DFT results

crystal  symmetry  system  theory  remark  computed band gap [eV]  experiment
Al2AsSb  R3m  +1% uniaxial strain along [11-20]  vdW-DF-cx  -  0.49  -
In5GaAsP3Sb2  P1, triclinic  -  DFT-HSE06  -  0.57  -
AgIn2AsS2  I-4m2, tetragonal  at p = 1 GPa  evGW@r2SCAN  -  0.73  -
Ge2STe  Cm, monoclinic  +1% equibiaxial strain in (001), other strain components zero  DFT-HSE06  -  0.95  -
In4SiGe3O14  R-3m, rhombohedral  -  DD-RSH-CAM  -  4.43  -
In4AsSb3  Amm2, orthorhombic  -  DFT (LDA)  -  0.00  -
barium triselenide  P-421m, tetragonal  under uniaxial strain of +2.4% in the [100] direction  sX-LDA  -  1.41  unstrained BaSe3 (P-421m): band gap 1.6 eV (powder, optical absorption edge)
dilithium peroxide  C2/m, monoclinic  under uniaxial strain of -1.2% in the [010] direction  DFT-HSE06  -  4.86  unstrained LiO (P63/mmc): optical gap 3.0 eV (powder, 295 K, UV/Vis diffuse reflectance)
YCrSi  P4/nmm, tetragonal  -  DFT (LDA)  not the ground state; doubtful  0.00  -
BaSrAl4S4Se4  C222, orthorhombic  at p = 2 GPa  DD-RSH-CAM  -  5.06  -
CaSnSe2  R-3m  -  DFT-r2SCAN  -  1.27  -
HgZn4Te5  R3m, rhombohedral  at p = 2 GPa  DFT-HSE06  -  1.43  -
KAlSeTe  I212121, orthorhombic  +3.6% [010] uniaxial strain, lateral dimensions fixed  DFT-HSE06  -  3.25  -
AlGa2Ge  P4/mmm, tetragonal  -  DFT-HSE06  -  0.00  -
beryllium telluride  F-43m, cubic  under uniaxial strain of -0.75% in the [001] direction  DFT-r2SCAN  -  2.29  unstrained BeTe (zinc blende, F-43m): band gap 2.8 eV (300 K, indirect, optical reflection)
Zn5S2SeTe2  Cm, monoclinic  +1% (001) biaxial strain  DFT-r2SCAN  -  1.54  -